DFT results

Task: estimate the HSE06 result for monoclinic HfTiMo2S8 (C2/m).
Answer: calculated band gap E_g 0.0 eV

Task: estimate the EAM (force field) result for TiMoCo6 (P-6m2) (-1.2% biaxial strain in the (0001) plane).
Answer: energy difference ΔE with respect to the unstrained lattice 3.467 meV atom⁻¹ and mean in-plane stress σ_∥ (positive = tensile) -3.873 GPa

Q: What does AM05 give for orthorhombic InGaPAs (Pmm2) (uniaxial strain ε = +2.4% along [010])?
A: The lowest optical phonon frequency at Γ (imaginary shown as negative) is 68.90 cm-1.

Q: What does PBEsol give for YPtBi (F-43m)?
A: The lattice parameter a is 6.644 Å, the ρ_calc is 11.16 g cm⁻³ and the average nearest-neighbor distance is 2.877 Å.
Experiment gives it a = 6.65 Å (half-Heusler, powder X-ray diffraction).

Q: What does PET-OMAD-S (machine-learned potential) give for monoclinic Ta6CN5 (P2/m) (pressurized to 1.5 GPa)?
A: The volume per atom is 11 Å3/atom.

Task: estimate the PBEsol result for ScPb2NbO6 (Amm2) (remark: without LO-TO splitting).
Answer: maximum zone-center phonon frequency (no LO-TO splitting) 733 cm-1

Q: What does PBE give for NaTiSi2O6 (C2/c) (-0.75% uniaxial strain along [100])?
A: The lattice parameter a is 9.857 Å, the lattice parameter b is 8.860 Å, the c lattice constant is 5.309 Å, the ρ_calc is 3.323 g cm⁻³, the average nearest-neighbor distance is 1.745 Å and the shortest Ti nearest-neighbour distance is 1.994 Å.
In experiments on NaTiSi2O6 (C2/c), a = 9.692, b = 8.874, c = 5.301 Å (single crystal, single-crystal X-ray diffraction, on the paper's own axes).

Q: What does PBE+D3(BJ) give for trigonal tellurium (pressurized to 1.5 GPa)?
A: The lowest optical phonon frequency at Γ (imaginary shown as negative) is 80.62 cm-1.

Q: What does PBEsol give for orthorhombic Na2MgSe2 (Ibam) (uniaxial strain ε = -1.2% along [001])?
A: The calculated band gap E_g is 2.1 eV.

Q: What does PBEsol give for trigonal Co3V2Si4 (P-3m1)?
A: The lattice parameter a is 3.742 Å, the c lattice constant is 9.607 Å, the ρ_calc is 5.574 g cm⁻³ and the average nearest-neighbor distance is 2.299 Å.

Q: What does LAK give for hexagonal yttrium scandate (P6_3/mmc)?
A: The volume per atom is 14 Å3/atom.

Q: What does LDA give for trigonal SnPb2Si3Ge6 (P31m)?
A: The lowest optical phonon frequency at Γ (imaginary shown as negative) is 46.13 cm-1.

Task: estimate the PBE result for orthorhombic Sr3NiBi3 (Cmce).
Answer: maximum local spin moment 0.000 μ_B

Task: estimate the PBE+U result for Ca2LaFeO6 (R-3) (-2.4% biaxial strain in the (0001) plane).
Answer: maximum local spin moment 3.097 μ_B

Task: estimate the SevenNet-l3i5 (machine-learned potential) result for tetragonal Ti3NbN4 (P4/mmm) (uniaxial strain ε = +2.4% along [110]).
Answer: energy difference ΔE with respect to the unstrained lattice 6.845 meV atom⁻¹ and uniaxial stress (tension positive) 8.837 GPa

Task: estimate the PBEsol result for trigonal CdHgSe2 (P3m1) (ε_biax = -4.5% in the (11-20) plane, all other strains zero) (remark: without LO-TO splitting).
Answer: maximum zone-center phonon frequency (no LO-TO splitting) 215 cm-1

Task: estimate the PBEsol result for tetragonal SrPbTi2O6 (P4/mmm) (remark: doubtful).
Answer: hole conductivity effective mass (directional harmonic mean) 1.436 m_0

Q: What does PET-MAD-S 1.6 (machine-learned potential) give for rhombohedral VTaCSi (R3m) (+2% strain along [0001], no Poisson relaxation)?
A: The energy difference ΔE with respect to the unstrained lattice is 5.271 meV atom⁻¹ and the uniaxial stress (tension positive) is 6.287 GPa.

Task: estimate the SCAN result for cubic sodium telluride (Fm-3m) (uniaxial strain ε = +2.4% along [111]) (remark: doubtful: the cell may not be fully relaxed).
Answer: volume per atom 32 Å3/atom
In experiments on unstrained Na2Te (Fm-3m), the volume is 32.60 Å³/atom (diffraction).

Task: estimate the PET-OMAD-S (machine-learned potential) result for hexagonal BaAu5 (P6/mmm) (uniaxial strain ε = +4.5% along [1-100]).
Answer: volume per atom 22 Å3/atom
Experiment gives unstrained BaAu5 (P6/mmm) a volume of 21.23 Å³/atom (diffraction).

Q: What does PBE+D3(BJ) give for tetragonal InGa2P3 (I-4m2) (+4.5% shear, axes [100] and [001]) (remark: doubtful)?
A: The CBM effective mass is 0.19 m_0.

Task: estimate the rev-vdW-DF2 result for trigonal W3ZrSe4Te4 (P3m1).
Answer: ΔE_f -0.4 eV per atom

Q: What does PBE give for MgZnO2 (P3m1) (-1.5% biaxial strain in the (0001) plane)?
A: The low-frequency dielectric constant is 8.

Task: estimate the PBE result for tetragonal ScTiTaO6 (P4_2nm) (with the lattice vectors of AlTiTaO6).
Answer: hole conductivity effective mass (directional harmonic mean) 2.160 m_0